Computed values

formula	space group	case	functional	remark	result	measured
alpha-NiMoO4	-	-	AM05	-	largest spin moment on one atom 1.490 μB	ordered moment 1.45 μB (for Ni, 1.5 K, neutron powder diffraction)
intermetallic MgLa2Co2 (010)	#71	11.4 Å film	DFT (PBEsol)	-	surface energy 0.98 J/m2	-
lanthanum iridium platinum silicide La2IrPt3Si4	#115	neutral La-on-Pt antisite defect (LaPt) (4-fold site), 40-atom cell, from the pure elements	r2SCAN+SOC	doubtful: it includes the strain energy of another functional's geometry	formation energy 3.51 eV	-
Rb2PdH4	I4/mmm	(100) surface, 6.0 Å film	PET-OMAD-S (machine-learned potential)	-	surface energy 0.20 J/m2	-